compound  symmetry  functional  remark  result  lab value
V-Al-Sn compound V4AlSn  #123  r²SCAN  -  ΔHf -0.2 eV per atom  -
Mn-Ni-Au compound MnNi2Au  #123  r²SCAN  -  L* 83; CIELAB red-green coordinate a* 1; CIELAB b* 3; CIE 1976 a,b chroma 3  -
yttrium platinum indium silicide (Y2Pt4InSi3)  #115  r²SCAN  -  L* 72; CIELAB red-green coordinate a* 6; CIELAB b* 2; CIE 1976 a,b chroma 7  -
Co-Ni-Pt compound Co2NiPt6  #69  r²SCAN  -  logarithmic derivative of the magnetic moment with respect to volume 0.38; hydrostatic bulk modulus 242 GPa  -
La-Mg-Pd compound La2Mg3Pd2  #12  r²SCAN  metallic, and in good metals electrons carry most of the heat  ratio of bulk to shear moduli (K/G) 2.50; longitudinal acoustic velocity 4.02 km/s; shear sound velocity 2.05 km/s; Debye-averaged speed of sound 2.30 km/s; Debye characteristic temperature 238 K; minimum phonon thermal conductivity 0.55 W/mK  -
CuSeF  #10  r²SCAN  -  volume per atom 15 Å³/atom  -
NaGeO(PO4)  #15  r²SCAN  -  splitting of the top two valence bands 0.12 eV  -
manganese chromium telluride (MnCr4Te8)  #166  r²SCAN+rVV10  -  N(EF) with SOC 0.30 per eV per atom  -
C2H4N4O  #14  r²SCAN+rVV10  -  average electron effective mass 7.20 m_e  -
NpHI6  C2/m  r²SCAN+rVV10 shifted to the HSE06 gap  -  calculated absorption onset relative to the band gap 0.12 eV; photon energy hν at the 10 per micron onset of direct absorption 1.28 eV; optical absorption coefficient for vertical transitions at a wavelength of 589 nm 13 per μm; ideal solar conversion efficiency of a 0.5 micron thick PV cell without phonon-assisted absorption 12.8 %  -
chromium sulfur bromide (CrSBr)  #59  HSE06  -  calculated electronic band gap 1.8 eV  band gap 1.54 eV (FeOCl-type layered, scanning tunnelling spectroscopy)
Mg-Zr-Pd-Ag compound MgZrPdAg  #216  r²SCAN  -  Drude plasma frequency 4.76 eV; rms Fermi velocity ⟨v_F²⟩^(1/2) 4.66 ×10⁵ m/s; product of electrical resistivity ρ and carrier mean free path λ 10.7 ×10⁻¹⁶ Ω m²  -